DFT results

When ordered Mg$_{0.5}$Hg$_{0.5}$Se in R3m is calculated with r2SCAN, the V/N is 27.9 Å³/atom.

In the lab, NiS (P63/mmc) shows a formation enthalpy of -92.8 kJ/mol, or -0.481 eV/atom (NiAs type, 298 K). We ran revPBE on α-NiS and found that its enthalpy of formation is -0.18 eV/atom.

We ran PBE+D3(BJ) on a sheet of ordered In$_{0.5}$Ga$_{0.5}$Se and found that its minimum optical phonon frequency ω$_{min}$ at the Γ point (imaginary modes negative) is 43.39 cm-1.

When Tl$_4$V$_2$O$_7$ in P$\bar{3}$m1 (+1% uniaxial strain parallel to [1$\bar{1}$00]) is calculated with PET-MAD-S 1.6 (machine-learned potential), the E(ε) − E(0) is 0.204 meV/atom and the σ (uniaxial, tension positive) is 0.324 GPa.

We ran PBEsol on BaAl$_2$TiO$_6$ in P4/mmm and found that its enthalpy of formation is -2.70 eV/atom.

When Sn$_2$ZrTiO$_6$ in Pmm2 is calculated with PBE (remark: without LO-TO splitting), the highest phonon wavenumber at q = 0 (without LO–TO splitting) is 779 cm-1.

In experiments on ZnTe (P63mc), the volume is 27.59 Å³/atom (diffraction). We ran PBEsol on wurtzite ZnTe in P6$_3$mc and found that its V/N is 28.0 Å³/atom.

We ran PBEsol on Ca2Ir2O5 in Pbam (on the lattice of Ca2Co2O5) and found that its density of electronic states g(E) within roughly 0.4 eV on either side of the Fermi level is 0.433 states/eV per atom.

We ran r2SCAN on AlGa$_2$P$_2$As in Imm2 and found that its theoretical min. direct gap is 1.926 eV.

When Y$_2$PtZn in P4/mmm (+1% biaxial strain parallel to (001), zero out-of-plane strain) is calculated with r2SCAN (remark: without LO-TO splitting), the highest phonon wavenumber at q = 0 (without LO–TO splitting) is 185 cm-1.

When CrNbMo2C2 in P3m1 is calculated with PBEsol, the density of electronic states g(E) within roughly 0.2 eV on either side of the Fermi level is 0.537 states/eV per atom, the orientationally averaged unscreened plasma frequency is 4.553 eV, the Drude ħω_p (ab-plane component) is 4.609 eV, the bare c-axis plasma frequency ω$_p$,c is 4.438 eV, the ⟨ρλ⟩ (orientational average) is 10.66 10⁻¹⁶ Ω m² and the resistivity–mean free path product in the basal plane is 9.873 10⁻¹⁶ Ω m².

When La$_2$Ru$_3$Fe$_3$Si$_4$ in P2/m (-1.5% uniaxial strain parallel to [010]) is calculated with PBE (remark: doubtful), the E(ε) − E(0) is 1.346 meV/atom.

When ScInAlN$_3$ in P3m1 is calculated with PBEsol, the theoretical energy gap is 1.64 eV.

We ran PET-OMat-S (machine-learned potential) on YSc$_2$B$_3$N$_6$ in C2 and found that its enthalpy of formation is -1.09 eV/atom.

We ran PBE on Hg$_2$BiBr in P3m1 and found that its a is 4.507 Å, its unit cell dimension c is 7.879 Å, its theoretical density is 8.269 g/cm³ and its ⟨d$_{NN}$⟩ is 2.919 Å.

We ran SevenNet-l3i5+D3(BJ) (machine-learned potential) on NaLiAl$_2$O$_4$ in C2/m and found that its V/N is 8.8 Å³/atom.

When Hf2PtNiSi2 in P21/m is calculated with PBEsol, the average distance from the Hf site to the atoms in its nearest-neighbour shell is 2.919 Å.

When RuVO$_4$ in Cmmm (at 5 gigapascals) is calculated with PBE, the V/N is 10.1 Å³/atom.

We ran MACE-MPA-0 (machine-learned potential) on a sheet of CrTaSe$_4$ (uniaxially strained by +1.6% along a shortest lattice vector) and found that its E(ε) − E(0) is 1.649 meV/atom and its 2D uniaxial stress σ (positive in tension) is 0.904 N/m.

Experimentally, GeO2 (P42/mnm) has a volume of 9.21 Å³/atom (diffraction). We ran PBE+D2 on ideal beta-cristobalite GeO$_2$ and found that its V/N is 21.3 Å³/atom.

We ran PBEsol on In$_2$CS in R3m (remark: without LO-TO splitting) and found that its highest phonon wavenumber at q = 0 (without LO–TO splitting) is 528 cm-1.

We ran PBEsol on ordered Sn$_{0.5}$Ge$_{0.5}$P in I$\bar{4}$2d and found that its V/N is 21.5 Å³/atom.

In experiments on TiO2 (I41/amd), the volume is 11.17 Å³/atom (diffraction). When anatase (TiO$_2$) (anatase-type starting geometry) is calculated with Buckingham (force field), the V/N is 11.3 Å³/atom.

Measurements on Cr2S3 (R-3) find a highest zone-centre phonon of 363.5 cm⁻¹ (powder, Raman). When rhombohedral Cr2S3 in R-3 is calculated with CHGNet 0.3.0 (machine-learned potential) (remark: without LO-TO splitting), the highest phonon wavenumber at q = 0 (without LO–TO splitting) is 295 cm-1.